First-principles data

rhombohedral NiBr₂ (space group R3̄m, no. 166) was studied in rev-vdW-DF2, where its lattice constant a equals 3.647 Å, its lattice constant c equals 18.18 Å, its density equals 5.199 g/cm³ and its mean distance to the nearest neighbour equals 2.533 Å. In experiments on it, a = 3.715 Å (CdCl2 type) and the density is 5.1 g/cm³. Pt was studied in PET-OMAD-S (machine-learned potential), where its volume equals 15.0 Å³ per atom. Experimentally, it has a volume of 15.08 Å³/atom (diffraction).